DFT results

r2SCAN meta-GGA gives IrCo3 in Pm-3m (on the lattice of IrPd3) a net spin moment of 1.81 μB/atom.

r2SCAN meta-GGA gives Co2 Ti5 in C2/c, #15 (uniaxial strain ε = +2% along [010]) a length of lattice vector a of 13.53 Å, a unit cell dimension b of 5.689 Å, a lattice parameter c of 5.568 Å, a crystallographic density Dx of 5.543 g/cm^3, an avg. NN distance rNN of 2.332 Å and a shortest bond length from Co to its first coordination sphere of 2.305 Å.

MACE-MPA-0 (machine-learned potential) predicts that Ba2SnBi2 in Immm has a lowest optical phonon frequency at Γ (imaginary shown as negative) of 34.58 1/cm.

Experiment gives N2 (Pa-3) an optical gap of 8.5 eV (film, 6 K, VUV absorption). HSE06+D3(BJ) gives γ-nitrogen (N) a computed smallest direct gap of 9.062 eV.

DFT (PBEsol) gives Ba8 La1 N10 Y1 in P4, #75 a volume of 20.5 Å^3/atom.

r²SCAN+rVV10 predicts that ordered Sr₀.₂₅Ca₀.₇₅Cu in P3m1, #156 has an E_form of -0.07 eV/atom.

v2-sregTM gives Ge3 Hf1 Ru4 in Pmmm, #47 an electronic density of states near the Fermi level (within about 0.2 eV) of 0.200 states/eV per atom.

As measured, NiWO4 (P2/c) has an ordered moment of 2.25 μB (for Ni, by neutron diffraction, on a single crystal). LAK predicts that NiWO₄ (nickel tungstate) in P2/c, #13 ((010)-plane biaxial strain: +2%, cell clamped out of plane) has a maximum site-projected spin moment of 1.710 μ_B.

SCAN+rVV10 predicts that Au1 Bi1 Pd2 Sn1 in P3m1, #156 has an electronic density of states near the Fermi level (within about 0.2 eV) of 0.462 states/eV per atom.

CHGNet 0.3.0 (machine-learned potential) gives Ca6CrSO7 in F-43m an aggregate compressional wave velocity VP of 6.454 km s⁻¹, an aggregate shear-wave velocity VS of 3.548 km s⁻¹ and an elastic Debye temperature θD of 470.1 K.

rev-vdW-DF2 gives As2 C2 F12 N2 Te4 in P2₁/c, #14 (P = 8 GPa) a computed smallest direct gap of 1.161 eV.

DFT (PBEsol) gives In1 Ni4 U1 in F4̄3m, #216 a net spin moment of 0.00 μB/atom.